Simulation summary

According to PBEsol, the (110) surface of AuAsTe [P21/c] (8.4 Å film) has an average nearest-neighbor distance of 2.552 angstrom, a vertical distance between the film's topmost and bottommost nuclei of 7.730 angstrom and a shortest interatomic distance d_min of 2.483 angstrom.
According to r2SCAN, InTi4 [Immm] has a volume per atom of 18.1 Å³ per atom.
According to r2SCANh, BrI2Pt [C2/c] (remark: doubtful: it includes the strain energy of another functional's geometry) has an energy relative to the composition-weighted average of PtI3 and PtBr3 in their C2/c forms of 25.78 meV/atom.
At the r2SCAN+D3(BJ) level, a sheet of AgAuCl4 [C2/c] (2 layers) shows a calculated min. direct gap of 0.945 eV.
According to r2SCAN+SOC, indium-site magnesium (Mg_In) (site 2 of 4) in As2In7P5 [I-4m2] (1 in 14) (remark: doubtful: it includes the strain energy of another functional's geometry) has an energy of substitution of 0.25 eV.
At the r2SCAN level, the (11-20) surface of Co2Pd3Ni2 [R3m] (5.2 Å film) shows a net magnetic moment μ of 0.96 μB per atom.
According to r2SCAN, the (100) surface of MgRbSb [P4/nmm] (21.8 Å film) has a VBM depth below vacuum of 3.54 eV.
At the PET-MAD-S 1.6 (machine-learned potential) level, the (001) surface of KAt (potassium astatide) [Fm-3m] (14.4 Å film) shows a surface energy of 0.12 J m-2.
According to HSE06, the (100) surface of GaInN3Y [P21] (10.6 Å film) has a calculated min. direct gap of 2.573 eV.
Experimentally, Ba2NiO6Os (Fm-3m) has an ordered moment of 2.13 μB (for Ni, 5 K, neutron powder diffraction in 45 kOe). According to HSE06, Ba2NiO6Os [Fm-3m] has a spin polarization near EF of 100 % and a largest on-site spin moment of 1.791 μB.
At the LDA level, aluminum-site lead (Pb_Al) in antiperovskite AlCTi3 (1 in 8) (remark: doubtful: it includes the strain energy of another functional's geometry) shows an energy of substitution of 0.40 eV.
According to r2SCAN+rVV10, CrMo2W6 [Immm] has an electronic density of states near the Fermi level (within about 0.4 eV) of 0.499 states/eV per atom and an energy relative to the composition-weighted average of Mo8Cr and W8Cr in their I4/mmm forms of -2.752 meV/atom.
At the LDA level, the (110) surface of CoHf5Zn4 [P4/mmm] (6.8 Å film) shows a workfunction of 3.96 eV.
At the WC level, a neutral Bi vacancy in Ca4Bi2Sb [I-42d] (28-atom cell) shows an electronic density of states near the Fermi level (within about 0.4 eV) of 0.373 states/eV per atom.
At the HSE12s level, a neutral interstitial hydrogen atom (H_i) in AlAs2Ga3Sb2 [P1] (32-atom cell) (remark: doubtful) shows a net spin magnetization integrated over the cell of 0.000 μB and a largest on-site spin moment of 0.000 μB.
According to r2SCAN, the (010) surface of Al4Ca2CuPd [Amm2] (4.2 Å film) has an average nearest-neighbor distance of 2.610 angstrom, a vertical distance between the film's topmost and bottommost nuclei of 2.608 angstrom and a shortest interatomic distance d_min of 2.467 angstrom.
According to r2SCAN, a two-dimensional (2D) nanosheet of S4Se2SnW2 (remark: doubtful) has an electron affinity χ of 5.18 eV.
According to PBEsol, Sn substituting for Ga in Ti2Ga [I4/mmm] (1 in 9) has an energy of substitution of 0.17 eV.
At the r2SCAN level, the (010) surface of Hg2MgSSe2 [Cmc21] (7.3 Å film) shows a VBM depth below vacuum of 5.97 eV.
According to PBEsol, Ca3Ni7Ge2 [R-3m] has a formation energy of -0.35 eV per atom.
At the AM05 level, AuIn4IrSr2 [Amm2] shows an electronic density of states near the Fermi level (within about 0.4 eV) of 0.478 states/eV per atom.
According to r2SCAN+rVV10, MnZnZr2 [P4/mmm] has an electronic density of states near the Fermi level (within about 0.4 eV) of 0.807 states/eV per atom.
According to r2SCAN, AuIn2SbSn2 [R-3m] has a formation energy of 0.00 eV per atom.
According to vdW-DF, titanium-site platinum (Pt_Ti) in β-AuTi3 [Pm-3n] (1 in 24) has an electronic density of states near the Fermi level (within about 0.4 eV) of 1.069 states/eV per atom.
According to PET-OMAD-S (machine-learned potential), MgPb7S4Se4 [Cm] has a bulk modulus B0 of 48 GPa.
At the r2SCAN level, Zr2FeRuCo8 [P-4m2] shows a mass per unit volume of 8.742 g cm⁻³, an average nearest-neighbor distance of 2.513 angstrom, an average distance from Fe to its 16 nearest neighbors of 2.831 angstrom and an average distance from Ru to its 16 nearest neighbors of 2.831 angstrom.
At the EAM (force field) level, the (001) surface of AlTi2 [Pnma] (12.6 Å film) shows a surface energy of 1.40 J m-2.
According to HSE06, the (010) surface of CLiNS [Pnma] (7.3 Å film) has an average nearest-neighbor distance of 1.499 angstrom, a vertical distance between the film's topmost and bottommost nuclei of 6.657 angstrom and a shortest interatomic distance d_min of 1.168 angstrom.
At the r2SCAN level, Cs3Pd2RbSe4 [Cm] shows a formation energy of -1.06 eV per atom.
According to WC, scandium-site vanadium (site 3 of 3) in B-type scandium sesquioxide (1 in 12) has a net spin magnetization integrated over the cell of 2 μB and a largest on-site spin moment of 1.396 μB.
At the r2SCAN level, Ba5Ga5Si [P-6m2] (remark: doubtful) shows an electronic density of states near the Fermi level (within about 0.4 eV) of 0.336 states/eV per atom.
At the HSE06 level, a neutral scandium vacancy defect (Vac_Sc) (site 1 of 2) in N4Sc3Ti [Cmmm] (32-atom cell, from the pure elements) (remark: doubtful: it includes the strain energy of another functional's geometry) shows an E_form of 4.48 eV.